- zinc-blende GaN (space group F-43m), (110) surface, 7.9 Å film: HSE06@PBE theoretical smallest valence-to-conduction band gap at the same k-point 2.804 eV; vs experiment: bulk GaN (zincblende, F-43m): band gap 3.24 eV (300 K, direct)
- HfSe₆Sn₂ (space group C2/m), freestanding sheet, 1L nanosheet: PBE+D3(BJ) theoretical smallest valence-to-conduction band gap at the same k-point 0.869 eV
- ordered Ga₀.₂Al₀.₈N (space group R3m), O-for-N substitution (site 2 of 5), 20% O doping: DFT (r2SCAN) (remark: doubtful) total magnetic moment per cell 0.229 Bohr magnetons, highest spin magnetic moment among all atomic sites 0.022 Bohr magnetons
- RuCuAl4 (space group P4/nmm), (100) surface, 6.2 Å film: PBE+rVV10L density of states N(E) averaged over approximately E_F ± 0.2 eV 0.524 states/eV per atom
- Na2S (space group Pnma), (001) surface, 16.6 Å film: DFT (PBEsol) ionisation energy 3.95 eV
- Fe₂Si (101̄0) (space group P3̄m1), 10.2-Å-thick slab: DFT (PBE) average nearest-neighbor distance 2.370 Å, film thickness (nucleus to nucleus) 9.131 Å, shortest interatomic distance 2.346 Å
- argutite (GeO₂), (001) slab, 4.3-Å-thick slab: revTPSS ionisation energy 6.94 eV
- HgSr (space group Pm3̄m): DFT (PBE) density of states N(E) averaged over approximately E_F ± 0.2 eV 0.686 states/eV per atom
- ZnCdC2O6 (space group R-3), neutral O vacancy, 40-atom cell, from the pure elements: PBEsol+D3(BJ) (remark: doubtful: it includes the strain energy of another functional's geometry) formation energy 4.51 eV
- HfZr4N5 (space group C2/m), C substituting for N (site 1 of 3), 1 in 15: DFT (PBEsol) density of states N(E) averaged over approximately E_F ± 0.4 eV 0.312 states/eV per atom
- wurtzite AsGa (101̄0), 6.9-Å-thick slab: PET-OMAD-S (machine-learned potential) γ_surf 0.56 J m-2; vs experiment: AsGa (zinc-blende, F-43m): surface energy 0.86 J/m² ((110) face)
- ordered KI₀.₂₅Br₀.₅Cl₀.₂₅ (space group I4/mmm): DFT (PBEsol) ε_∞ (isotropic average) 2.996, static refractive index n(0) averaged over directions 1.731, linear birefringence (e-ray index minus o-ray index) -0.007
- CaCO3 (space group Pnma): MACE-MPA-0 (machine-learned potential) volume 12.8 A^3/atom; vs experiment: volume 11.35 Å³/atom (diffraction)
- rock-salt OY (001), 12.1-Å-thick slab: SevenNet-0 (machine-learned potential) γ_surf 0.69 J m-2
- Sb2OTe2 (space group C2/m), sheet, 1 layer: HSEsol theoretical smallest valence-to-conduction band gap at the same k-point 1.503 eV
- ordered In₀.₅Ga₀.₅As (112̄0) (space group P3m1), 6.3-Å-thick slab: DFT-LDA CBM depth below vacuum 4.50 eV
- β-InSe (space group P63/mmc): HSE06@PBE theoretical smallest valence-to-conduction band gap at the same k-point 1.018 eV; vs experiment: band gap 1.34 eV (single crystal, 17 K, optical absorption edge)
- AgIn₂Na₃ (space group Fd3̄m), Al-for-In substitution, 1 out of 8: DFT (PBEsol) (remark: doubtful) density of states N(E) averaged over approximately E_F ± 0.4 eV 0.337 states/eV per atom
- Ga₂InSb₃ (space group P3m1): DFT (PBEsol) lattice parameter a 4.419 Å, c lattice constant 10.85 Å, ρ 5.607 g cm⁻³, average nearest-neighbor distance 2.674 Å, shortest interatomic distance 2.644 Å
- LiMg6MnO8 (space group P4/mmm), neutral O vacancy (next to 2 Li and 4 Mg), 32-atom cell: DFT (PBE) density of states N(E) averaged over approximately E_F ± 0.4 eV 0.122 states/eV per atom, spin polarization near the Fermi level 46.38 %, total magnetic moment per cell 9.172 Bohr magnetons, highest spin magnetic moment among all atomic sites 4.388 Bohr magnetons
- Al₂Si₂Sr (112̄0) (space group P3̄m1), 12.5-Å-thick slab: DFT (PBEsol) CBM depth below vacuum 3.52 eV
- ordered Mg₀.₂Cd₀.₂Zn₀.₆Se (100) (space group Imm2), 8.2-Å-thick slab: DFT (PBEsol) γ_surf 0.40 J m-2
- w-BN (101̄0) (space group P6₃mc), 13.2-Å-thick slab: DFT (PBE) (remark: doubtful: it includes the strain energy of another functional's geometry) γ_surf 1.97 J m-2
- Ga2AlAs3 (space group Imm2), (010) surface, 6.0 Å film: DFT (PBEsol) ionisation energy 5.24 eV